First-principles data

compound, space group, case, functional, remark, result, measured
HgCdSTe, P3m1, uniaxial strain ∥ [11-20]: +0.75%, DFT (PBEsol), -, lattice parameter a 4.359 Å; c 7.162 Å; crystal density 6.621 g/cm3; average nearest-neighbor distance 2.615 Å; shortest center-to-vertex distance in the S coordination polyhedron 2.545 Å; longest S bond length in the first coordination shell 2.610 Å, -
Nb, -, -, DFT (PBEsol), -, lattice parameter a 3.266 Å; crystal density 8.853 g/cm3; average nearest-neighbor distance 2.829 Å, "a = 3.3 Å (body-centred cubic, 300 K, X-ray diffraction), density = 8.57 g/cm³ (bc cubic, 293 K)"
HfVO4, Pc, biaxially strained by -2% in the (001) plane, r2SCAN meta-GGA, -, lattice parameter a 4.767 Å; unit-cell edge length b 4.813 Å; c 5.408 Å; crystal density 7.890 g/cm3; average nearest-neighbor distance 1.879 Å; shortest center-to-vertex distance in the O coordination polyhedron 1.796 Å, -
Mn2PI, P3m1, -, rev-vdW-DF2, not the ground state, lattice parameter a 4.015 Å; c 7.392 Å; crystal density 4.310 g/cm3; average nearest-neighbor distance 2.457 Å, -
RuRh2Ni3Al6, Pmm2, -, DFT (PBEsol), -, lattice parameter a 2.974 Å; unit-cell edge length b 5.771 Å; c 8.750 Å; crystal density 7.131 g/cm3; average nearest-neighbor distance 2.516 Å, -
Zr2TiN3, P21/m, -2% biaxial strain in the (010) plane, DFT (PBEsol), -, lattice parameter a 5.339 Å; unit-cell edge length b 3.195 Å; c 7.545 Å; crystal density 7.027 g/cm3; average nearest-neighbor distance 2.145 Å; shortest center-to-vertex distance in the Ti coordination polyhedron 2.093 Å, -
Hf10CoSb5, I422, -, DFT (PBE), -, lattice parameter a 11.01 Å; c 5.534 Å, -
TiMoN, I41md, -0.8% biaxial strain in the (001) plane, DFT (PBE), -, lattice parameter a 4.196 Å; c 8.310 Å; crystal density 7.166 g/cm3; average nearest-neighbor distance 2.052 Å; shortest center-to-vertex distance in the Ti coordination polyhedron 2.042 Å; longest Ti bond length in the first coordination shell 2.098 Å, -
Sn2GeSiO8, P3, -, DFT (PBEsol), -, lattice parameter a 5.358 Å; c 9.575 Å; crystal density 3.252 g/cm3; average nearest-neighbor distance 1.723 Å, -
Ti3Ni3Ga2B, Amm2, -1% biaxial strain in the (001) plane, DFT (PBEsol), -, lattice parameter a 2.954 Å; unit-cell edge length b 11.38 Å; c 6.678 Å; crystal density 6.955 g/cm3; average nearest-neighbor distance 2.307 Å; shortest center-to-vertex distance in the Ga coordination polyhedron 2.416 Å, -
Zn7S2Se5, R3m, +0.75% uniaxial strain along [0001], DFT (PBE), -, lattice parameter a 3.991 Å; c 69.09 Å; crystal density 4.791 g/cm3; average nearest-neighbor distance 2.435 Å; shortest center-to-vertex distance in the Zn coordination polyhedron 2.365 Å; longest Zn bond length in the first coordination shell 2.495 Å, -
In2Ga3As5, R3m, biaxially strained by +0.75% in the (0001) plane, DFT (PBEsol), -, lattice parameter a 4.154 Å; c 50.45 Å; crystal density 5.375 g/cm3; average nearest-neighbor distance 2.490 Å; shortest center-to-vertex distance in the In coordination polyhedron 2.587 Å; longest In bond length in the first coordination shell 2.633 Å, -
NbVO5, Cm, -, DFT (PBEsol), -, lattice parameter a 12.30 Å; unit-cell edge length b 3.701 Å; c 3.980 Å; crystal density 4.104 g/cm3; average nearest-neighbor distance 1.770 Å; angle β between the conventional lattice vectors a and c 90.82 °, -
HfWO5, Pm, -, DFT (PBE), -, lattice parameter a 3.915 Å; unit-cell edge length b 3.825 Å; c 6.658 Å; crystal density 7.470 g/cm3; average nearest-neighbor distance 1.905 Å; angle β between the conventional lattice vectors a and c 99.53 °, -
Bi2SbTe3, P3m1, biaxially strained by -1% in the (0001) plane, PBE+D3(BJ), -, lattice parameter a 4.336 Å; c 23.92 Å; crystal density 7.866 g/cm3; average nearest-neighbor distance 3.066 Å; shortest center-to-vertex distance in the Bi coordination polyhedron 3.047 Å; longest Bi bond length in the first coordination shell 3.469 Å, -
CuAu-type NiPt, -, spin-unpolarized, DFT (PBEsol), -, lattice parameter a 2.680 Å; c 3.546 Å; crystal density 16.54 g/cm3; average nearest-neighbor distance 2.595 Å, -